Calculated properties

PET-OMat-S+D3(BJ) (machine-learned potential) predicts that ordered Sb2Se0.5Te2.5 in Cm has a formation energy from the elements of -0.10 eV per atom.

SevenNet-0 (machine-learned potential) predicts that AlBP2 in P-4m2 (remark: without LO-TO splitting) has a highest phonon wavenumber at q = 0 (without LO–TO splitting) of 600 1/cm.

PBEsol gives Mn3SnC in Pm-3m (+2.4% (111) biaxial strain) a V/N of 11.7 Å³ per atom.

GFN1-xTB (tight binding) predicts that Ge3C in P-4m2 has an elastic constant C44 of 50.01 GPa, a ν_VRH of 0.290, a Vickers hardness (empirical model) of 7.056 GPa, a polycrystalline longitudinal sound velocity of 5.499 km/s, a v_t (polycrystal) of 2.992 km/s and a Debye temperature (elastic) of 377.2 K.

rev-vdW-DF2 gives TiWMoSi6 in Fmm2 a formation energy from the elements of -0.38 eV per atom.

EAM (force field) gives Fe6Co5Ni in Pmmm (under uniaxial strain of -1.6% in the [010] direction) a V/N of 11.4 Å³ per atom.

PBEsol predicts that PbBiFeTiO6 in Imm2 (-1.5% biaxial strain in the (100) plane) has a direction-averaged hole mass m_h (harmonic mean) of 1.843 m_e, a maximum local spin moment of 3.858 μB, a strain energy of 3.790 meV atom⁻¹ and a direction-averaged in-plane stress σ_ip (positive for tension) of -2.816 GPa.

CHGNet 0.3.0+D3(BJ) (machine-learned potential) gives ZrSnSSe3 in P3m1 (-1% (0001) biaxial strain) a V/N of 23.6 Å³ per atom.

PET-OMat-S (machine-learned potential) predicts that Y2RuFeSi2 in P-4m2 has an elastic constant C44 of 41.35 GPa.

LDA predicts that Cd5ZnS3Se3 in P3m1 (-1% (0001) biaxial strain) has a strain energy of 1.633 meV atom⁻¹ and a direction-averaged in-plane stress σ_ip (positive for tension) of -0.973 GPa.

LDA gives Zr6CN3 in R3 (under uniaxial strain of +2.25% in the [0001] direction) a DOS near E_F (about ±0.2 eV) of 0.633 states/eV per atom.

MACE-MPA-0 (machine-learned potential) gives Ba2LaCu2TlO7 in Pmm2 a V/N of 15.4 Å³ per atom.

r²SCAN predicts that hexagonal close-packed Ru (-2.4% (11-20) biaxial strain) has a V/N of 13.1 Å³ per atom. Measurements on unstrained Ru (P63/mmc) find a volume of 13.57 Å³/atom (diffraction).

rSCAN gives PC2N in P2221 a calculated bandgap of 0.00 eV.

PBE gives TiSiP2O in Cc (remark: doubtful: the gap is so narrow that the bands may be inverted) a direction-averaged hole mass m_h (harmonic mean) of 0.248 m_e.

PBEsol predicts that θ-CuGa2 has a calculated bandgap of 0.00 eV.

LDA gives Bi2TiAlO6 in P4/mmm a DOS near E_F (about ±0.2 eV) of 0.289 states/eV per atom.

r²SCAN predicts that SbInSe2Te in R3m (remark: doubtful: the gap is so narrow that the bands may be inverted) has an electron effective mass m* of 0.21 m_e.

MS2 predicts that CaMg in R-3m (C2/m order) has a DOS near E_F (about ±0.4 eV) of 0.889 states/eV per atom.

PBEsol predicts that CaMnBi2 in I-4m2 (under uniaxial strain of +3% in the [100] direction) has a maximum local spin moment of 3.641 μB, a strain energy of 4.535 meV atom⁻¹ and a longitudinal stress in uniaxial tension (+) or compression (−) of 1.966 GPa. In the lab, unstrained CaMnBi2 (P4/nmm) shows an ordered moment of 3.68 μB (single crystal, for Mn, 50 K, single-crystal neutron diffraction).

revPBE predicts that NbN in P63mc has a V/N of 13.4 Å³ per atom. When NbN (Fm-3m) is measured, the volume is 10.47 Å³/atom (diffraction).

MACE-MPA-0 (machine-learned potential) predicts that HfTi2NbO8 in Imm2 has a K_0 of 167 GPa.

PBEsol gives MoSiC2 in P3m1 (+1% biaxial strain in the (10-10) plane) a V/N of 11.6 Å³ per atom.

r²SCAN gives Ag3Cu3Sn2 in Pmm2 (-1% (001) biaxial strain) a V/N of 16.5 Å³ per atom.